Task: estimate the r2SCAN result for AgInSr (space group Imm2).
Answer: density of states within about 0.4 eV of the Fermi level 0.516 states/eV per atom

Task: estimate the PBEsol result for AgSnZr2 (space group I4/mmm).
Answer: density of states within about 0.2 eV of the Fermi level 0.808 states/eV per atom, mean Fermi velocity 3.771 10⁵ m/s, shear modulus (Hill average) 37.65 GPa, Young's modulus (Hill average) 102.1 GPa, elastic constant C11 156.9 GPa and elastic constant C12 84.48 GPa

Task: estimate the PBEsol result for BaCa2C3N6 (space group C2/m).
Answer: volume 15.9 Å³/atom

Q: What does PBEsol give for As2BaLi4 (space group R-3m)?
A: The hole mass (harmonic mean over directions) is 0.379 m_e, the shear modulus (Hill average) is 30.17 GPa, the Young's modulus (Hill average) is 71.48 GPa, the elastic constant C11 is 86.86 GPa and the elastic constant C12 is 15.98 GPa.

Q: What does WC give for VFeSb (space group P63/mmc) (+3% uniaxial strain along [1-100])?
A: The density of states within about 0.2 eV of the Fermi level is 1.386 states/eV per atom.

Task: estimate the Buckingham (force field) result for anatase (titanium dioxide) (-0.75% [100] uniaxial strain).
Answer: volume 11.3 Å³/atom
In the lab, unstrained TiO2 (I41/amd) shows a volume of 11.35 Å³/atom (298 K, diffraction).

Q: What does r2SCAN+rVV10 give for Cr3N (space group P6_322) (biaxial ε_∥ = -3%, (0001) plane)?
A: The density of states within about 0.2 eV of the Fermi level is 0.840 states/eV per atom, the energy relative to the unstrained cell is 29.74 meV/atom and the mean in-plane stress, positive in tension is -16.73 GPa.

Task: estimate the r2SCAN-L result for NiSbSe (space group Pmn21).
Answer: density of states within about 0.2 eV of the Fermi level 0.589 states/eV per atom

Task: estimate the r2SCAN+SOC result for Ag3PdTi4 (space group P4/mmm).
Answer: density of states within about 0.2 eV of the Fermi level 1.202 states/eV per atom

Q: What does GW (G₀W₀@HSE06) give for K4O6SSe (space group P3m1)?
A: The calculated band gap is 7.73 eV.

Q: What does HSE06 give for AlMo4Ru3 (space group P4/mmm)?
A: The density of states within about 0.2 eV of the Fermi level is 0.704 states/eV per atom.

Q: What does r2SCAN give for AlAs2Ga2P (space group I-4m2)?
A: The formation energy is -0.53 eV/atom.